* monoclinic SnTiMoTe6 (Cm, monoclinic), biaxial ε_∥ = +0.5%, (001) plane: rev-vdW-DF2 volume per atom 28 Å³ per atom
* Al2NP (P3m1): SCAN volume per atom 15 Å³ per atom
* trigonal Sn3SiC2 (P3m1, trigonal), under 0.5 GPa pressure: GGA-PBEsol volume per atom 18 Å³ per atom
* rhombohedral SiC (R3m, rhombohedral): Tersoff (force field) (remark: doubtful: it relaxed to a cell whose proportions differ from the given one's by over 8%) volume per atom 11 Å³ per atom [experiment: SiC (P3m1): volume = 10.35 Å³/atom (diffraction)]
* orthorhombic AgNaS (Cmcm, orthorhombic): GGA-PBEsol volume per atom 21 Å³ per atom
* Co4GeBi (P-6m2): SevenNet-0 (machine-learned potential) volume per atom 14 Å³ per atom
* YNbO4 (P2/c), started as Pc: SevenNet-0 (machine-learned potential) volume per atom 13 Å³ per atom [experiment: YNbO4 (C2/c): volume = 12.36 Å³/atom (diffraction)]
* tetragonal Bi2O2Se (I4/mmm, tetragonal): GGA-PBEsol volume per atom 18 Å³ per atom [experiment: volume = 18.49 Å³/atom (diffraction)]
* orthorhombic TiTa (Cmmm, orthorhombic): EAM (force field) volume per atom 18 Å³ per atom
* trigonal InBNP (P3m1, trigonal): SCAN volume per atom 14 Å³ per atom
* rhombohedral CdSnO3 (R32, rhombohedral): SevenNet-l3i5 (machine-learned potential) volume per atom 14 Å³ per atom
* SnGeSi6 (R3m): r²SCAN volume per atom 22 Å³ per atom
* rhombohedral Cd2Zn2S3Se (R3m, rhombohedral), +1.5% [0001] uniaxial strain: GGA-PBEsol volume per atom 23 Å³ per atom
* trigonal ZnS (P3m1, trigonal), biaxial ε_∥ = -2.4%, (0001) plane: GGA-PBE volume per atom 20 Å³ per atom [experiment: unstrained ZnS (8-layer polytype, P63mc): volume = 19.71 Å³/atom (diffraction)]
* B1 CdTe: MACE-MPA-0 (machine-learned potential) volume per atom 29 Å³ per atom [experiment: CdTe (F-43m): volume = 34.01 Å³/atom (diffraction)]
* tetragonal Zr2Al (I4/mcm, tetragonal), biaxial ε_∥ = -1%, (001) plane: r²SCAN volume per atom 21 Å³ per atom
* cubic Zr6RhCo6In16 (Fm-3m, cubic): GGA-PBE volume per atom 19 Å³ per atom
* 2H-GaAs: PET-OMAD-S (machine-learned potential) volume per atom 23 Å³ per atom [experiment: GaAs (F-43m): volume = 22.59 Å³/atom (diffraction)]
* trigonal TaHf5CN5 (P3m1, trigonal): r²SCAN volume per atom 12 Å³ per atom
* rhombohedral Cd2SeTe (R3m, rhombohedral): r2SCAN+rVV10 volume per atom 31 Å³ per atom
* orthorhombic NbMo (Cmmm, orthorhombic): GGA-PBE volume per atom 17 Å³ per atom
* rhombohedral In4PAs3 (R3m, rhombohedral), biaxial ε_∥ = +3%, (0001) plane: GFN1-xTB (tight binding) volume per atom 29 Å³ per atom
* TaMoN (P4/nmm), +1.6% uniaxial strain along [100]: PET-MAD-S 1.6 (machine-learned potential) volume per atom 12 Å³ per atom [experiment: unstrained TaMoN (P4/nmm): volume = 12.34 Å³/atom (diffraction)]
* alpha-Ti3C2Si: r²SCAN volume per atom 12 Å³ per atom [experiment: volume = 12.06 Å³/atom (diffraction)]
* rock-salt CrN (Fm-3m): GGA-PBE (remark: not the ground state) volume per atom 9 Å³ per atom [experiment: volume = 8.92 Å³/atom (diffraction)]
* cubic ScTi3N4 (Pm-3m, cubic): PET-OMAD-S (machine-learned potential) volume per atom 10 Å³ per atom
* orthorhombic SnGeSi2O8 (Pmmm, orthorhombic), +1.6% [010] uniaxial strain: rSCAN volume per atom 9 Å³ per atom
* rhombohedral Cs2ZnSeSO6 (R-3m, rhombohedral), biaxial ε_∥ = +1%, (0001) plane: GGA-PBEsol volume per atom 17 Å³ per atom
* tetragonal CuInSe2 (P-4m2, tetragonal), under 0.5 GPa pressure: vdW-DF2 volume per atom 28 Å³ per atom [experiment: CuInSe2 (I-42d) at ambient pressure: volume = 24.30 Å³/atom (293 K, diffraction)]
* chalcopyrite ZnSnP2 (I-42d, tetragonal), +3% [001] uniaxial strain: GGA-PBEsol volume per atom 23 Å³ per atom
* Ca3FeGe2O8 (C2/c): PBE+U volume per atom 13 Å³ per atom
* trigonal PbNbAsO6 (P312, trigonal): SCAN volume per atom 14 Å³ per atom